First-principles data

We ran DFT (PBEsol) on orthorhombic HfTi2Sb (Cmcm) and found that its B_0 is 126 GPa. When monoclinic B3NPAs (Cm) is calculated with DFT (PBEsol), the theoretical electronic band gap is 0.00 eV. We ran DFT-LDA on a neutral Co vacancy in HfCoGe (P4/nmm) (24-atom cell, from the pure elements) (remark: doubtful: it includes the strain energy of another functional's geometry) and found that its ΔE_f is 1.53 eV. We ran HSEsol on monoclinic YScIn2N4 (P2/m) and found that its theoretical maximum bandgap in the neighbourhood of the Fermi energy is 2.793 eV and its theoretical energy gap between occupied and unoccupied states is 2.793 eV. We ran DFT (PBEsol) on a (001)-oriented film of Sr2SbBr (about 10 Å thick ({100} on the underlying cubic axes), with Bi for the outermost Sb) and found that its theoretical min. direct gap is 0.905 eV. When the hexagonal Co3PdNi2(11-20) surface (P-6m2) (5.1 Å film) is calculated with r2SCAN meta-GGA, the near-Fermi-level density of states (DOS, window half-width ≈ 0.2 eV) is 0.958 states/eV per atom and the maximum spin magnetic moment on a single atom is 2.183 μ_B. We ran r2SCAN meta-GGA on Bi substituting for Co in Li2CoSnS4 (Pc) (1 in 4) and found that its substitution energy E_sub is 1.71 eV. When a neutral V(Al) center (site 2 of 2) in tetragonal ordered Ga0.25Al0.75N (P-4m2) (32-atom cell) is calculated with TM, the total magnetization of the cell is 0.999 μ_B and the maximum spin magnetic moment on a single atom is 0.325 μ_B. When a Zn(Ga) center in hexagonal Sc2RhGa3 (P63/mmc) (1 in 18) is calculated with SG4 (remark: doubtful: it includes the strain energy of another functional's geometry), the substitution energy E_sub is 0.37 eV. When cubic CaMgAl4 (F-43m) is calculated with SOGGA, the near-Fermi-level density of states (DOS, window half-width ≈ 0.4 eV) is 0.536 states/eV per atom. When an Al(B) center in trigonal Ca3Pd9B2Ge (P-3m1) (1 in 4) is calculated with DFT (PBEsol), the near-Fermi-level density of states (DOS, window half-width ≈ 0.4 eV) is 0.323 states/eV per atom. When orthorhombic Ta5GaB2 (Fmmm) is calculated with HSE06 hybrid DFT, the near-Fermi-level density of states (DOS, window half-width ≈ 0.4 eV) is 0.337 states/eV per atom. When a two-dimensional structure of orthorhombic WMoS2Se2 (Pmc21) (2 layers) is calculated with DFT-LDA, the theoretical min. direct gap is 1.496 eV. Measurements on WMoS2Se2 (alloy, P63/mmc) find an optical gap of 1.74 eV (nanostructure, UV-Vis absorbance). We ran AM05 on RbNbCl6 (R-3) (remark: doubtful) and found that its hole conductivity effective mass (directional harmonic mean) is 2.542 m_0. When orthorhombic Pd2Se3 (Cmcm) is calculated with GW (G₀W₀@r2SCAN), the theoretical electronic band gap is 0.68 eV. We ran r2SCAN meta-GGA on a neutral H(i) center in rhombohedral RaB2PbO6 (R-3) (40-atom cell) and found that its total magnetization of the cell is 1 μ_B. When an Au(Pt) center in tetragonal CrPtPd6 (P4/mmm) (1 in 4) is calculated with mBEEF (remark: doubtful), the total magnetization of the cell is 8.093 μ_B. When a Pb(Sc) center (site 2 of 5) in rhombohedral YSc5InN7 (R3m) (1 in 15) is calculated with DFT (PBEsol), the theoretical maximum bandgap in the neighbourhood of the Fermi energy is 0.564 eV and the theoretical energy gap between occupied and unoccupied states is 0.000 eV. When a neutral V(Sc) center (site 2 of 4) in monoclinic Sc4InAl2N7 (Cm) (42-atom cell, from the pure elements) is calculated with r2SCAN meta-GGA, the ΔE_f is 9.54 eV. When the orthorhombic VPd5(0 1 0) surface (Cmmm) (5.7 Å film) is calculated with HSE06 hybrid DFT (remark: doubtful: it includes the strain energy of another functional's geometry), the surface energy σ is 1.26 J m⁻². When a sheet of Li2H6PtO6 (P-3) (2 layers) is calculated with DFT-LDA, the conduction band minimum below the vacuum level is 1.72 eV. We ran HISS on the orthorhombic Pb3CdSeTe3(0 1 0) surface (Amm2) (17.6 Å film) and found that its theoretical electronic band gap is 1.32 eV. When trigonal La2SbBr2 (P-3m1) is calculated with optB88-vdW, the near-Fermi-level density of states (DOS, window half-width ≈ 0.4 eV) is 0.445 states/eV per atom. We ran r2SCAN meta-GGA on a neutral v(Zn) center (next to 12 Zn) in cubic VZn7 (Fm-3m) (32-atom cell) and found that its average outward movement of the atoms coordinating the defect site is -0.059 Å and its maximum host-atom displacement is 0.059 Å.